parkerite-type Pd3Bi2Se2: theory against experiment

Band gap: calculated: vdW-DF 0.00 eV; rVV10 0.00 eV; r²SCAN+rVV10 0.00 eV; r2SCAN meta-GGA 0.00 eV; AM05 0.00 eV; LAK 0.00 eV; PW91 0.00 eV; DFT (PBE) 0.00 eV; BLYP 0.00 eV; RPBE 0.00 eV; DFT (PBEsol) 0.00 eV; DFT-LDA 0.00 eV | lab: 0 eV (a metal, no gap)
Debye temperature: calculated: r2SCAN meta-GGA 143 K | lab: 150 K (polycrystal, calorimetric, relaxation calorimetry)